Compound & Symmetry & Case & Theory & Remark & Mean atomic volume [Å³/atom] & experiment \\
\hline
ZrVSe₄ (zirconium vanadium selenide) & P4/mmm & - & PBEsol & - & 21.1 & - \\
Ba4Bi3 & I-43d & - & r2SCAN & - & 43.4 & volume 41.94 Å³/atom (diffraction) \\
MgCdSe2 & P3m1 & - & r2SCAN & - & 27.5 & - \\
Tb-Co-Al compound Tb₂Co₁₄Al₃ & R3̄m & - & PBE & - & 13.0 & - \\
Zn₇S₆Se & Imm2 & (001) in-plane biaxial strain of -0.5% & r2SCAN & - & 19.9 & - \\
Mg₂ZnO₃ (magnesium zinc oxide) & Immm & (010) in-plane biaxial strain of +1% & revPBE & - & 10.2 & - \\
ZnSiO₃ (zinc metasilicate) & C2/m & - & rigid-ion Morse (force field) & doubtful: it relaxed to a cell whose proportions differ from the given one's by over 8% & 10.8 & ZnSiO3 (C2/c): volume 11.05 Å³/atom (diffraction) \\
Al2TaNbO8 & I-4 & - & SevenNet-l3i5 (machine-learned potential) & - & 9.9 & - \\
ZrN (zirconium nitride) & P6₃/mmc & - & WC & - & 11.8 & ZrN (Fm-3m): volume 11.99 Å³/atom (diffraction) \\
BaTaO₃ (barium tantalum oxide) & Pm3̄m & - & MACE-MPA-0 (machine-learned potential) & - & 14.1 & - \\
Sr₆V₅O₁₅ (strontium vanadium oxide) & P1 & - & PBE+U & - & 13.9 & - \\
BaAl₂ZrO₆ (barium aluminum zirconium oxide) & P2₁/m & - & rigid-ion Morse (force field) & - & 13.3 & - \\
CrB-type tungsten monoboride & - & ε_[001] = +0.75%, uniaxial & r2SCAN & - & 10.4 & unstrained WB (I41/amd): volume 10.27 Å³/atom (diffraction) \\
Ta₂Cr₃NbC₆ (tantalum chromium niobium carbide) & Pmmm & - & PBEsol & - & 10.0 & - \\
TaNbC₂ (tantalum niobium carbide) & P4/mmm & - & PBEsol & - & 11.0 & - \\
Ga₂AlN₃ (gallium aluminum nitride) & P3m1 & P3m1 atomic arrangement with 33% mixed pairs & PET-OMAD-S+D3(BJ) (machine-learned potential) & - & 10.9 & - \\